{"formula": "LuMoN₂", "sg": "R3̄m, No. 166", "case": "on the lattice of ScMoN2", "xc": "GGA-PBEsol", "electronic DOS in a window of about ±0.2 eV centered on the Fermi energy [states/eV per atom]": 0.329, "average vF [10⁵ m/s]": 5.318}
{"formula": "Ag2CoSiTe4", "sg": "I-42m", "xc": "r²SCAN", "volume per atom [Å³ per atom]": 29.2}
{"formula": "Nb₃Al₂", "sg": "P4/mbm, No. 127", "xc": "GGA-PBEsol", "remark": "without LO-TO splitting", "highest-frequency Γ mode without LO–TO splitting [cm^-1]": 478}
{"formula": "C18H8N4O2", "sg": "C2/m", "case": "at 1 GPa", "xc": "rVV10", "remark": "without LO-TO splitting", "highest-frequency Γ mode without LO–TO splitting [cm^-1]": 3113}
{"formula": "AgZn₅", "sg": "P4/mmm, No. 123", "xc": "PET-OMAD-S (machine-learned potential)", "volume per atom [Å³ per atom]": 14.4}
{"formula": "Mo₃Pt₅", "sg": "Pmm2, No. 25", "case": "+1.2% uniaxial strain along [100]", "xc": "r²SCAN", "volume per atom [Å³ per atom]": 15.4}
{"formula": "Hf2FeAl", "sg": "P4/mmm", "case": "spins parallel", "xc": "GGA-PBEsol", "remark": "doubtful", "magnetic moment [Bohr magnetons per atom]": 0.22}
{"formula": "SrNbF₆", "sg": "Fm3̄m, No. 225", "xc": "GGA-PBEsol", "volume per atom [Å³ per atom]": 20.9}
{"formula": "TiMo₃SSe₇", "sg": "Cm, No. 8", "case": "at 4 GPa", "xc": "DFT-LDA", "electronic DOS in a window of about ±0.4 eV centered on the Fermi energy [states/eV per atom]": 0.341}
{"formula": "V₃HfSSe₇", "sg": "Cm, No. 8", "xc": "HISS", "calculated band gap Eg [eV]": 0.00}
{"formula": "SnHg₃S₄", "sg": "P4̄3m, No. 215", "case": "+1% biaxial strain in the (001) plane", "xc": "r2SCAN+SOC", "volume per atom [Å³ per atom]": 27.7}
{"formula": "CaV₇O₁₂", "sg": "Im3̄, No. 204", "xc": "GGA-PBEsol", "reflectance (589 nm) [%]": 14.41, "refractive index at 589 nm": 2.186, "k at 589 nm": 0.255, "refractive index at 193 nm": 2.094, "k at 193 nm": 1.140}
{"formula": "HgZnSe₂", "sg": "Ima2, No. 46", "xc": "MS0", "remark": "doubtful: it includes the strain energy of another functional's geometry", "relative energy E_rel (reference: R3m ordering) [meV/atom]": -6.321}
{"formula": "strontium molybdate(VI) (SrMoO₄)", "sg": "I4₁/amd, No. 141", "xc": "HSE", "formation energy [eV/atom]": -2.60, "expt.": "SrMoO4 (I41/a): formation enthalpy = -1561.1 kJ/mol (298 K)"}
{"formula": "Na₂ZnSnSe₄", "sg": "Fmm2, No. 42", "xc": "HSE", "formation energy [eV/atom]": -0.82}
{"formula": "yttrium vanadate (YVO₄)", "sg": "I4₁/amd, No. 141", "case": "+1% biaxial strain in the (100) plane", "xc": "PET-OMat-S (machine-learned potential)", "volume per atom [Å³ per atom]": 13.9, "expt.": "unstrained YVO4 (I41/amd): volume = 13.28 Å³/atom (diffraction)"}
{"formula": "RuPd₅", "sg": "C2/m, No. 12", "case": "+1.6% uniaxial strain along [100]", "xc": "SOGGA", "calculated band gap Eg [eV]": 0.00}
{"formula": "NaCa₂Fe₂N₃", "sg": "Cc, No. 9", "xc": "PET-OMat-S (machine-learned potential)", "bulk modulus B [GPa]": 64}
{"formula": "Ti₄TaSi₅", "sg": "P4/mmm, No. 123", "xc": "PET-OMat-S (machine-learned potential)", "remark": "without LO-TO splitting", "highest-frequency Γ mode without LO–TO splitting [cm^-1]": 351}
{"formula": "V₃Ta₅", "sg": "P4/mmm, No. 123", "case": "-1% biaxial strain in the (001) plane", "xc": "OFR2", "electronic DOS in a window of about ±0.2 eV centered on the Fermi energy [states/eV per atom]": 1.619}
{"formula": "carbon bisulfide (CS₂)", "sg": "Pnma, No. 62", "xc": "r2SCAN+rVV10", "directionally averaged hole effective mass (harmonic mean) [m0]": 2.202}
{"formula": "Ag₂HfSeO₆", "sg": "Fm3̄m, No. 225", "case": "on the lattice of Ag2HfTeO6", "xc": "r²SCAN", "directionally averaged hole effective mass (harmonic mean) [m0]": 2.348}
{"formula": "Pt₂Se₃", "sg": "R3̄m, No. 166", "xc": "r2SCAN+rVV10", "electronic DOS in a window of about ±0.2 eV centered on the Fermi energy [states/eV per atom]": 0.485}
{"formula": "ScInO3", "sg": "P63/mmc", "xc": "r²SCAN", "volume per atom [Å³ per atom]": 12.9}
{"formula": "KAgGe₂H₆", "sg": "Pm, No. 6", "xc": "HSE", "Debye characteristic temperature from elastic data [K]": 144.0}
{"formula": "Au₂InGa₂", "sg": "P6₃/mmc, No. 194", "case": "+2% uniaxial strain along [0001]", "xc": "r²SCAN", "lattice constant a [angstrom]": 4.190, "c-axis lattice parameter [angstrom]": 13.35, "ρ [g/cc]": 10.61, "mean nearest-neighbour (NN) spacing [angstrom]": 2.670, "min. Au–1NN distance [angstrom]": 2.626, "largest Au–ligand distance in the first coordination shell [angstrom]": 3.001, "expt.": "unstrained Au2InGa2 (P63/mmc): a = 4.21, c = 12.986 Å (single crystal, 293 K, single-crystal X-ray diffraction)"}
{"formula": "Hf₂FeZn", "sg": "P4/mmm, No. 123", "xc": "GGA-PBEsol", "electronic DOS in a window of about ±0.2 eV centered on the Fermi energy [states/eV per atom]": 0.617, "average vF [10⁵ m/s]": 3.185, "spin polarisation of the electronic states near the Fermi level [%]": 23.25, "Hill-averaged shear modulus GH [GPa]": 55.13, "VRH-averaged elastic modulus E [GPa]": 146.7, "second-order elastic constant C11 [GPa]": 221.0}
{"formula": "HfTi₃O₈", "sg": "P2, No. 3", "xc": "r²SCAN", "calculated band gap Eg [eV]": 3.16}
{"formula": "YO₂", "sg": "P4₂/mnm, No. 136", "xc": "SCAN", "reflectance (589 nm) [%]": 62.10, "refractive index at 589 nm": 0.331, "k at 589 nm": 1.312, "refractive index at 193 nm": 2.032, "k at 193 nm": 0.043}
{"formula": "BaSrPt", "sg": "P4/nmm, No. 129", "xc": "SOGGA", "electronic DOS in a window of about ±0.2 eV centered on the Fermi energy [states/eV per atom]": 0.615, "second-order elastic constant C11 [GPa]": 43.13, "second-order elastic constant C12 [GPa]": 18.59, "second-order elastic constant C13 [GPa]": 29.57, "second-order elastic constant C33 [GPa]": 57.81, "second-order elastic constant C44 [GPa]": -4.36}
{"formula": "In₃GaN₂As₂", "sg": "Pmm2, No. 25", "xc": "GGA-PBEsol", "electronic DOS in a window of about ±0.2 eV centered on the Fermi energy [states/eV per atom]": 0.189}
{"formula": "Cd₂Zn₅S₇", "sg": "R3m, No. 160", "xc": "r²SCAN", "formation energy [eV/atom]": -0.90}